Simulation summary

Q: What does DFT-r2SCAN give for orthorhombic ruthenium sesquisilicide (Ru₂Si₃) [Pbcn, #60]?
A: The ΔHf is -0.62 eV atom⁻¹.

As measured, Na2SiO3 (Cmc21) has a formation enthalpy of -363 kcal/mol (298 K).
Q: What does revPBE+D3 give for orthorhombic sodium metasilicate (Na₂SiO₃) [Cmc2₁, #36]?
A: The ΔHf is -2.38 eV atom⁻¹.

Q: What does DFT-PBE give for C15 Fe₂Lu [Fd-3m, #227]?
A: The volume per atom is 15.2 Å^3/atom.

Q: What does DFT-r2SCAN give for cubic spinel cadmium indate?
A: The ΔHf is -1.69 eV atom⁻¹.

Experiment gives Ba3Ta2Se9 (P21/c) a band gap of 1.6 eV (monoclinic Ba3TM2Se9 type, powder, 298 K, UV-vis diffuse reflectance).
Task: estimate the GLLB-SC result for Ba3Ta2Se9 [P21/c] (on the r2SCAN+rVV10 structure).
Answer: calculated minimum vertical gap between the valence and conduction bands 2.15 eV

Q: What does PBE+D3 give for cubic Cu₂NiSn intermetallic [Fm-3m, #225]?
A: The total magnetic moment per atom is 0.00 μB/atom.

Measurements on EuB6 (Pm-3m) find a bulk modulus of 167 GPa (200 K, from elastic constants).
Q: What does BEEF-vdW give for EuB6 [Pm-3m]?
A: The bulk elastic modulus is 150 GPa.

When LaN (Fm-3m) is measured, the Debye temperature is 300 K (B1, calorimetric, computed per mole of metal atoms only, low-temperature specific heat).
Task: estimate the r²SCAN0 result for rock-salt LaN [Fm-3m].
Answer: characteristic Debye temperature Θ 424 K

Task: estimate the DFT-PBEsol result for orthorhombic N₈Si₅Sr₂ [Pmn2₁, #31].
Answer: lattice parameter along the a axis 5.706 Å, b-axis lattice constant 6.835 Å and cell length c 9.341 Å

Task: estimate the r²SCAN+rVV10 result for triclinic FeGeH₆O₆ [P1, #1].
Answer: cohesive energy (Ec) 4.17 eV atom⁻¹

Experiment gives ZrSi (Pnma) a volume of 17.41 Å³/atom (diffraction).
Task: estimate the revPBE result for α-ZrSi [Pnma].
Answer: volume per atom 18.0 Å^3/atom

When AgZr (P4/nmm) is measured, a = 3.471, c = 6.603 Å (B11).
Q: What does DFT-PBE give for gamma-CuTi-type AgZr?
A: The lattice parameter along the a axis is 3.495 Å and the cell length c is 6.643 Å.

Task: estimate the DFT-HSE06 result for Ru2TiGe [Fm-3m].
Answer: ΔHf -0.97 eV atom⁻¹

When TlBr (Pm-3m) is measured, the longitudinal speed of sound is 2.133 km/s (CsCl type, single crystal, 293 K, Hill average of single-crystal constants, ultrasonic pulse), the transverse speed of sound is 1.096 km/s (CsCl type, single crystal, 298 K, Hill average of single-crystal constants, ultrasonic pulse) and the Debye temperature is 115 K (from elastic constants).
Task: estimate the r²SCAN+D3 result for CsCl-type thallium bromide [Pm-3m, #221].
Answer: compressional wave velocity vp 2.30 km/s, transverse acoustic velocity 1.23 km/s and characteristic Debye temperature Θ 130 K

Task: estimate the rVV10 result for Pd2HfIn [Fm-3m].
Answer: ΔHf -0.64 eV atom⁻¹

Q: What does r²SCANh give for Cu3CdTi4O12 [Im-3] (remark: in its own antiferromagnetic order)?
A: The total magnetic moment per atom is 0.00 μB/atom.

Experimentally, K4Nb6O17 (Pna21) has a volume of 15.55 Å³/atom (diffraction).
Q: What does DFT-HSE06 give for K4Nb6O17 [Pna21]?
A: The volume per atom is 15.7 Å^3/atom.

Measurements on PbBrF (P4/nmm) find a volume of 22.10 Å³/atom (diffraction).
Q: What does vdW-DF-cx give for matlockite-type lead fluorobromide?
A: The volume per atom is 21.8 Å^3/atom.

In experiments on CuSbS2 (chalcostibite, Pnma), the highest zone-centre phonon is 335 cm⁻¹ (film, Raman).
Task: estimate the LAK result for chalcostibite copper antimony disulfide (remark: without LO-TO splitting).
Answer: top zone-centre optical mode 342 1/cm

As measured, SrMoO4 (I41/a) has a refractive index of 1.94 (scheelite, single crystal).
Task: estimate the r²SCAN with independent particles and HSE06's gap, at long wavelengths result for scheelite-type SrMoO4 [I41/a] (on the r2SCAN structure).
Answer: refractive index (RI) 1.98 and birefringence δ 0.0438

Experimentally, ThO2 (Fm-3m) has a band gap of 5.5 eV (approximate).
Q: What does DFT-HSE06 give for cubic thorium dioxide (ThO₂) [Fm-3m, #225]?
A: The calculated minimum vertical gap between the valence and conduction bands is 6.23 eV.

As measured, AlP (F-43m) has a formation enthalpy of -39.8 kcal/mol, or -0.863 eV/atom (298 K).
Task: estimate the PBE+D3 result for zincblende aluminum phosphide [F-43m, #216].
Answer: ΔHf -0.58 eV atom⁻¹

In experiments on VIr (Cmmm), the volume is 13.67 Å³/atom (diffraction).
Task: estimate the OFR2 result for α-VIr [Cmmm].
Answer: volume per atom 13.4 Å^3/atom

Task: estimate the OFR2 result for orthorhombic rhodium silicide Rh₂Si [Pnma, #62].
Answer: spin contribution to the Rh magnetic moment 0.00 Bohr magnetons